Simulation summary

When KNa$_{2}$SbSeS$_{3}$ (Cm) is calculated with GW (G0W0 from r²SCAN), the calculated energy band gap is 3.82 eV.
When Zn$_{3}$S$_{2}$Se (R3m) ((0001)-plane biaxial strain: +1.5%) is calculated with HSE06 hybrid DFT, the calculated energy band gap is 2.76 eV.
When monoclinic ZrO$_{2}$ is calculated with HSE06 hybrid DFT, the calculated energy band gap is 5.23 eV. When it is measured, the band gap is 5.5 eV.
When InGa$_{5}$Al$_{2}$O$_{12}$ (P1) is calculated with HSE06 hybrid DFT, the calculated energy band gap is 4.45 eV.
When B2CTe (I-42d) is calculated with HSE06 hybrid DFT, the calculated energy band gap is 0.91 eV.
When alpha′-Ag$_{3}$In (Pm$\bar{3}$m) (+3.38% shear, axes [001] and [110]) is calculated with HISS, the calculated energy band gap is 0.00 eV.
When In$_{2}$PdNi (P4/mmm) (+6.75% shear, axes [001] and [100]) is calculated with r2SCAN meta-GGA, the calculated energy band gap is 0.00 eV.
When Hg5SSeTe3 (R3m) (-2% uniaxial strain along [0001]) is calculated with r²SCAN+SOC, the calculated energy band gap is 0.00 eV.
We ran LDA (VWN) on CsAgCl$_{2}$ (P4/nmm) and found that its calculated energy band gap is 1.86 eV. Measurements on CsAgCl2 (Cmcm) find a band gap of 4.17 eV (powder, UV-vis absorption).
When LiCo2Si (Fm-3m) is calculated with HSE06 hybrid DFT, the calculated energy band gap is 0.00 eV.
When CaTe (P6$_{3}$/mmc) is calculated with HSE06 hybrid DFT, the calculated energy band gap is 2.46 eV. As measured, CaTe (Fm-3m) has an optical gap of 4.1 eV.
When CsRbGa$_{2}$O$_{4}$ (I$\bar{4}$) is calculated with HSE06 hybrid DFT, the calculated energy band gap is 4.85 eV.
We ran HSE06 hybrid DFT on Au$_{2}$HgSiS$_{3}$Te (Cm) ((001)-plane biaxial strain: +1.5%) and found that its calculated energy band gap is 1.01 eV.
When Rh2O3(II)-type Ga$_{2}$O$_{3}$ (+1% strain applied along the [001] axis) is calculated with DD-r²SCANH, the calculated energy band gap is 5.41 eV. Experiment gives unstrained Ga2O3 (C2/m) a band gap of 4.9 eV (bulk).
We ran HISS on HfNb2O7 (Pa-3) and found that its calculated energy band gap is 6.11 eV.
We ran HSE06 hybrid DFT on Ge2Si5C (Cmm2) and found that its calculated energy band gap is 0.00 eV.
When Cd$_{4}$S$_{3}$Se (Cm) is calculated with r²SCAN+rVV10, the calculated energy band gap is 1.30 eV.
We ran HISS on TiS$_{2}$ (I4/m) and found that its calculated energy band gap is 1.37 eV. In experiments on TiS2 (C6, P-3m1), the optical gap is 0.7 eV (298 K, Ti1+xS2, x near 0).
We ran CAM-B3LYP on SnO2 (Pbca) (+0.5% biaxial strain in the (001) plane) (remark: doubtful: this method may have relaxed the cell to another structure than the given one) and found that its calculated energy band gap is 5.42 eV. When unstrained SnO2 (tetragonal, P42/mnm) is measured, the band gap is 3.6 eV.
We ran DFT (PBEsol) on InAlAsSb (Pmm2) (+2.4% strain applied along the [010] axis) (remark: doubtful: the gap is so narrow that the bands may be crossed or inverted) and found that its calculated energy band gap is 0.05 eV.
We ran LDA+U on HfTiS4 (P-3m1) (+2.4% biaxial strain in the (0001) plane) and found that its calculated energy band gap is 0.45 eV.
We ran DFT-LDA on CsBeAs (P6$_{3}$/mmc) and found that its calculated energy band gap is 0.27 eV.
When Rb2AgNbO4 (I-42m) (on the lattice of Rb2KNbO4) is calculated with sX-LDA, the calculated energy band gap is 3.21 eV.
We ran r2SCAN meta-GGA on BaIr$_{2}$B$_{2}$ (Fddd) and found that its calculated energy band gap is 0.00 eV.